TeO2 in Fdd2 (+2% biaxial strain in the (001) plane) was studied in PET-MAD-S 1.6 (machine-learned potential), where its energy difference ΔE with respect to the unstrained lattice equals 4.465 meV atom⁻¹ and its average in-plane stress (σ<sub>xx</sub> + σ<sub>yy</sub>)/2 (tensile > 0) equals 2.194 GPa.

Pt1 S2 in P6<sub>3</sub>mc was studied in rev-vdW-DF2, where its orientation-averaged phonon thermal conductivity at room temperature equals 84.20 W m⁻¹ K⁻¹, its κ<sub>ph</sub>(300 K) perpendicular to the c axis equals 124.7 W m⁻¹ K⁻¹, its lattice contribution to the c-axis thermal conductivity at room temperature equals 3.174 W m⁻¹ K⁻¹ and its orientation-averaged phonon thermal conductivity at room temperature for isotopically pure material equals 88.08 W m⁻¹ K⁻¹. Experimentally, Pt1 S2 (P-3m1) has a thermal conductivity of 85.6 W/(m K) (film, 4 nm, in the basal plane, 295 K, optothermal Raman).

Within PBEsol, Ge1 Mg2 O4 in Fd-3m is found to have a calculated minimum direct band gap of 3.223 eV. When Ge1 Mg2 O4 (spinel, Fd-3m) is measured, the optical gap is 5.1 eV (film, spectroscopic ellipsometry).

Within optB88-vdW, Ba4H4AtCl3 in I4mm is found to have a calculated band gap of 3.3 eV.

Ag4 Bi1 Sn1 in F-43m was studied in WC, where its volume equals 21 Å³/atom.

Mg2 Se2 Si1 Te2 in Fmm2 was studied in r²SCAN, where its hole effective mass (harmonic mean over directions) equals 0.833 m0, its highest zone-center phonon frequency of the computed cell equals 411.5 cm^-1 and its E<sub>mix</sub> (ref. Mg<sub>2</sub>SiSe<sub>4</sub> and Mg<sub>2</sub>SiTe<sub>4</sub>, both I-42m) equals 8.673 meV atom⁻¹.

AuSbSe2 in R-3m was studied in HSE06, where its density ρ equals 6.484 g/cm³, its mean NN distance equals 2.516 Å, its a-axis length equals 4.265 Å, its lattice parameter c equals 23.25 Å and its average of the 6 shortest interatomic distances from the Sb site equals 2.871 Å.

theta-Al<sub>2</sub>O<sub>3</sub> was studied in PET-MAD-S 1.6 (machine-learned potential), where its volume equals 9 Å³/atom. When it is measured, the volume is 9.37 Å³/atom (diffraction).